{"compound": "NaPbTlBr6", "space_group": "P312", "method": "HSE06", "bulk elastic modulus [GPa]": 14}
{"compound": "Sr8Pt2PdAu", "space_group": "P-1", "method": "PBEsol", "bulk elastic modulus [GPa]": 18}
{"compound": "Na2GaAlO4", "space_group": "I-4", "method": "MACE-MPA-0 (machine-learned potential)", "bulk elastic modulus [GPa]": 74}
{"compound": "Y2InS", "space_group": "R-3m", "method": "PBEsol", "bulk elastic modulus [GPa]": 74}
{"compound": "MnRuPtAl", "space_group": "F-43m", "method": "PBEsol", "bulk elastic modulus [GPa]": 222}
{"compound": "LaZr3", "space_group": "P-6m2", "method": "PBEsol", "bulk elastic modulus [GPa]": 71}
{"compound": "Hf3SnSe8", "space_group": "P2", "method": "MACE-MPA-0 (machine-learned potential)", "bulk elastic modulus [GPa]": 44}
{"compound": "Al3P2N", "space_group": "P-4m2", "method": "PBEsol", "bulk elastic modulus [GPa]": 113}
{"compound": "In5AlP4Sb2", "space_group": "P3m1", "method": "PBEsol", "bulk elastic modulus [GPa]": 58}
{"compound": "Mo3Si4Ge2", "space_group": "C2", "method": "MACE-MPA-0 (machine-learned potential)", "bulk elastic modulus [GPa]": 221}
{"compound": "YScAsTe", "space_group": "R3m", "method": "PBEsol", "bulk elastic modulus [GPa]": 77}
{"compound": "InAlBP3", "space_group": "Cm", "method": "r2SCAN", "bulk elastic modulus [GPa]": 96}
{"compound": "LuInOSe2", "space_group": "P4/nmm", "method": "MACE-MPA-0 (machine-learned potential)", "bulk elastic modulus [GPa]": 68}
{"compound": "LaIrRh", "space_group": "Imma", "method": "PBEsol", "bulk elastic modulus [GPa]": 174}
{"compound": "perovskite Ti3AlC", "method": "PBEsol", "bulk elastic modulus [GPa]": 163, "experiment": "bulk modulus = 140.4 GPa (powder)"}
{"compound": "CaTiB4", "space_group": "P6/mmm", "method": "HSE06", "bulk elastic modulus [GPa]": 183}